{"formula": "IrNi6Cu5", "sg": "Immm", "xc": "DFT (r2SCAN)", "net magnetization [μ_B/atom]": 0.29}
{"formula": "rocksalt InP", "case": "+2.4% uniaxial strain along [110]", "experimental value": "unstrained InP (F-43m): band gap 1.34 eV (298 K)", "xc": "WC", "computed bandgap energy [eV]": 0.00}
{"formula": "Sn2Cd2S3Se", "sg": "P4/mmm", "xc": "DFT-PBEsol", "D(E) averaged from about 0.2 eV below to about 0.2 eV above EF [states/eV per atom]": 0.172}
{"formula": "Ge2SSe", "sg": "Pmn2_1", "case": "-0.8% biaxial strain in the (010) plane", "experimental value": "unstrained Ge2SSe (alloy, Pnma): band gap 1.28 eV (optical absorption)", "xc": "GW (G₀W₀@PBE)", "computed bandgap energy [eV]": 1.14}